Calculated properties

According to r2SCAN, Zr2AgAl [Pmmm] has a volume of 19.5 Å^3/atom.
According to r2SCAN+rVV10, C13H13BrO3 [No. 9] has a volume of 9.3 Å^3/atom.
At the r2SCAN level, Lu2(CN2)3 (lutetium carbodiimide) [No. 155] shows a volume of 15.2 Å^3/atom. Measurements on Lu2(CN2)3 (R32) find a volume of 15.16 Å³/atom (293 K, diffraction).
At the r2SCAN level, Cr5Pt3 [Cmmm] shows a volume of 14.3 Å^3/atom.
According to r2SCAN, Y3CBi [No. 63] has a volume of 24.3 Å^3/atom.
At the r2SCAN+rVV10 level, C7H5N3O [No. 14] shows a volume of 10.0 Å^3/atom.
At the r2SCAN+rVV10 level, Ba4GeP4 [P-43n] shows a volume of 31.2 Å^3/atom.
According to r2SCAN, FeZrGe3 [No. 57] has a volume of 16.7 Å^3/atom.